{"compound": "strontium titanium trioxide (SrTiO₃)", "space_group": "Amm2", "system": "ε_[100] = +1.6%, uniaxial", "measured": "unstrained SrTiO3 (Pm-3m): volume = 11.85 Å³/atom (diffraction)", "method": "rigid-ion Morse (force field)", "mean atomic volume [Å³/atom]": 12.1}